{"formula": "Ta2NbSi2", "sg": "P4/mbm", "xc": "GGA-PBEsol", "formation energy per atom [eV atom⁻¹]": -0.63}
{"formula": "ordered Cd0.5Zn0.5I1.5Br0.5", "sg": "P1", "xc": "rev-vdW-DF2", "remark": "doubtful: it includes the strain energy of another functional's geometry", "formation energy per atom [eV atom⁻¹]": -0.87}
{"formula": "MgIn2SnO6", "sg": "R3", "case": "uniaxially strained by +1% along [1-100], zero transverse strain", "xc": "SCAN0", "theoretical E_g [eV]": 4.44}
{"formula": "Sn5Ge4Si3", "sg": "P3m1", "xc": "r²SCAN+rVV10", "remark": "doubtful: it includes the strain energy of another functional's geometry", "formation energy per atom [eV atom⁻¹]": 0.14}
{"formula": "W2IrCu", "sg": "I4/mmm", "xc": "GGA-PBEsol", "remark": "without LO-TO splitting", "highest Γ-point phonon frequency [1/cm]": 217}
{"formula": "Mg2Cd4S3Se3", "sg": "Cm", "xc": "GW (G0W0 from r²SCAN)", "theoretical minimum vertical band gap [eV]": 1.525}
{"formula": "Ca5VO6", "sg": "C2/m", "xc": "HSE", "remark": "not the ground state", "net magnetic moment μ [μB/atom]": 0.25}
{"formula": "Na2TlInF6", "sg": "R3", "case": "[0001], [11-20] shear strain component = +1.5%", "xc": "HSE", "theoretical minimum vertical band gap [eV]": 5.522}
{"formula": "ordered AlP0.8Sb0.2", "sg": "Cm", "case": "keeping the Ga5P4Sb lattice", "xc": "RS-DDH", "theoretical E_g [eV]": 1.30}
{"formula": "IrAsTe", "sg": "Pmn21", "case": "+2% (100) biaxial strain, out-of-plane dimension fixed", "xc": "rSCAN", "E(ε) − E(0) [meV/atom]": 16.49, "mean in-plane stress σ_∥ (positive = tensile) [GPa]": 6.053}
{"formula": "Nb2Cr3Mo", "sg": "R-3m", "case": "-0.5% biaxial strain in the (0001) plane", "xc": "r²SCAN", "(0001) out-of-plane strain [%]": 0.581}
{"formula": "LuSb2O4Cl", "sg": "P4/mmm", "xc": "r²SCAN", "hole effective mass m_h* harmonically averaged over directions [mₑ]": 0.809}
{"formula": "SrSnV2O8", "sg": "P-3m1", "case": "-4.5% (11-20) biaxial strain", "xc": "GGA-PBEsol", "lowest zone-center optical phonon frequency (negative if imaginary) [1/cm]": -73.71, "mean high-frequency relative permittivity": 3.793, "long-wavelength index of refraction (isotropic average)": 1.948}
{"formula": "TaNbV3", "sg": "Cm", "case": "at 9 GPa", "xc": "HSE12s", "density of states within about 0.2 eV of the Fermi energy [states/eV per atom]": 0.955}
{"formula": "RbKAuBi", "sg": "Ama2", "xc": "GGA-PBEsol", "transverse acoustic velocity v_T in polycrystalline form [km/s]": 1.037, "elastic Debye temperature θ_D [K]": 104.3}
{"formula": "BiFeO3", "sg": "R-3c", "xc": "r²SCAN", "maximum local spin moment [Bohr magnetons]": 4.075, "experimental value": "BiFeO3 (perovskite, R3c): ordered moment = 3.7 μB (for Fe, neutron diffraction)"}
{"formula": "ordered Hf0.5Ti0.5MoN", "sg": "Pm", "xc": "GGA-PBEsol", "bulk modulus B_0 [GPa]": 262}
{"formula": "LiYS2", "sg": "R3m", "xc": "GGA-PBEsol", "static relative permittivity": 20.5}
{"formula": "In3PAsSb", "sg": "P3m1", "xc": "GGA-PBEsol", "lowest zone-center optical phonon frequency (negative if imaginary) [1/cm]": 32.81, "mean phonon thermal conductivity κ_ph at a temperature of 300 K [W m-1 K-1]": 9.714, "phonon thermal conductivity perpendicular to the c-axis at 300 K [W m-1 K-1]": 10.43, "c-axis κ_lat at 300 K [W m-1 K-1]": 8.291, "κ_l,avg (300 K, no isotope scattering) [W m-1 K-1]": 9.741}
{"formula": "ordered Sc4ZrZn0.5Hg0.5", "sg": "I4/mmm", "case": "+2% uniaxial strain parallel to [110]", "xc": "PET-OMAD-S (machine-learned potential)", "lowest zone-center optical phonon frequency (negative if imaginary) [1/cm]": 58.46}
{"formula": "NaScAg2Cl6", "sg": "R3", "case": "-0.75% (0001) biaxial strain", "xc": "PET-OMAD-S (machine-learned potential)", "average volume per atom [Å³/atom]": 23.1}
{"formula": "AlSb", "sg": "F-43m", "case": "-1.2% biaxial strain in the (001) plane", "xc": "r²SCAN", "lowest zone-center optical phonon frequency (negative if imaginary) [1/cm]": 319.4, "mean phonon thermal conductivity κ_ph at a temperature of 300 K [W m-1 K-1]": 59.12, "phonon thermal conductivity perpendicular to the c-axis at 300 K [W m-1 K-1]": 58.03, "c-axis κ_lat at 300 K [W m-1 K-1]": 61.29, "κ_l,avg (300 K, no isotope scattering) [W m-1 K-1]": 61.67, "experimental value": "AlSb (F-43m): thermal conductivity = 60 W/(m K) (298 K, undoped); unstrained AlSb (F-43m): thermal conductivity = 0.6 W/(cm K) (298 K, lattice part), thermal conductivity = 56 W/(m K) (300 K)"}
{"formula": "SrRu2GeAs", "sg": "I4mm", "xc": "PET-OMat-S (machine-learned potential)", "average volume per atom [Å³/atom]": 19.7}
{"formula": "HfZrSi", "sg": "P63/mmc", "xc": "PET-OMat-S (machine-learned potential)", "bulk modulus B_0 [GPa]": 126}
{"formula": "Hf2Sn", "sg": "I4/mcm", "case": "keeping the Hf2Ge lattice", "xc": "r²SCAN", "theoretical E_g [eV]": 0.00}
{"formula": "Cu2FeI4", "sg": "I-42m", "xc": "HSE", "remark": "doubtful", "theoretical E_g [eV]": 2.60}
{"formula": "CuGaW2O8", "sg": "C2/c", "xc": "HSE", "mean separation ⟨d⟩ between gallium and its 6 closest neighbors [Å]": 1.990}
{"formula": "BaSrMgSb2", "sg": "Cmc21", "xc": "rev-vdW-DF2", "hole effective mass m_h* harmonically averaged over directions [mₑ]": 0.347}
{"formula": "BeZnS2", "sg": "Pmn21", "xc": "DD-r²SCANH", "theoretical E_g [eV]": 4.41}
{"formula": "Nb8Ag", "sg": "I4/mmm", "case": "-1% (001) biaxial strain", "xc": "r²SCAN", "theoretical E_g [eV]": 0.00}
{"formula": "ordered Al0.25In0.75Te2", "sg": "Cm", "xc": "r²SCAN+D3(BJ)", "crystallographic density D_x [g/cm3]": 6.063, "average nearest-neighbour interatomic distance [Å]": 2.791, "lattice parameter a [Å]": 24.44, "unit-cell edge length b [Å]": 4.140, "c-axis length [Å]": 7.736, "β angle of the conventional unit cell [°]": 103.0}
{"formula": "AlGa3N2AsSb", "sg": "Pmm2", "xc": "WC", "remark": "doubtful: it includes the strain energy of another functional's geometry", "formation energy per atom [eV atom⁻¹]": -0.09}